| formula | space group | case | method | remark | result | measured |
|---|---|---|---|---|---|---|
| Nb$_{3}$W | Fm$\bar{3}$m, no. 225 | - | GGA-PBEsol | - | volume 16.9 Å³ per atom | - |
| Zr$_{3}$Se$_{2}$SH$_{3}$Cl$_{3}$ | Cm, no. 8 | - | LDA | - | hole mass (harmonic mean over directions) 0.734 m_e | - |
| ordered Hg$_{0.5}$Cd$_{0.5}$S | Cm, no. 8 | - | r²SCAN | - | volume 25.7 Å³ per atom | - |
| BaCa2Br6 | P-31m | +1.2% uniaxial strain along [0001] | HSE | - | calculated band gap 5.92 eV | - |
| Nb$_{6}$VPt | Pm$\bar{3}$, no. 200 | - | PET-OMat-S (machine-learned potential) | - | lowest optical phonon at the zone centre (negative if imaginary) 109.5 cm⁻¹ | - |
| WRuAg$_{2}$ | Amm2, no. 38 | - | GGA-PBEsol | - | bulk modulus 151 GPa | - |
| PtO | P42/mmc | - | r²SCAN | - | volume 13.0 Å³ per atom | volume = 12.34 Å³/atom (diffraction) |
| corundum V$_{2}$O$_{3}$ | - | -2% biaxial strain in the (11-20) plane | PET-OMat-S (machine-learned potential) | doubtful: it relaxed to a cell whose proportions differ from the given one's by over 8%; without LO-TO splitting | top optical phonon 674 cm⁻¹ | - |
| Ga2O3 | R3m | - | LDA | - | energy relative to the C2/m structure 71.10 meV/atom | - |
| ZnNi$_{2}$In | P6$_{3}$/mmc, no. 194 | - | GGA-PBEsol | - | volume 13.9 Å³ per atom | - |
| Nb$_{2}$Mo$_{2}$CN$_{3}$ | P2/m, no. 10 | - | r²SCAN | - | volume 10.4 Å³ per atom | - |
| RuPt | P4/mmm, no. 123 | - | MACE-MPA-0 (machine-learned potential) | - | volume 14.6 Å³ per atom | - |
| LiGaSe$_{2}$ | P3m1, no. 156 | - | MS-PBEl | - | volume 24.1 Å³ per atom | LiGaSe2 (Pna21): volume = 22.98 Å³/atom (diffraction) |
| CuInGeS4 | I-4 | - | r²SCAN | - | energy of formation -0.57 eV per atom | - |
| HfTi2SiC4 | P3m1 | - | optB88-vdW | - | calculated band gap 0.72 eV | - |
| PdGeTe$_{4}$ | P2/m, no. 10 | - | r²SCAN+rVV10 | - | volume 26.6 Å³ per atom | - |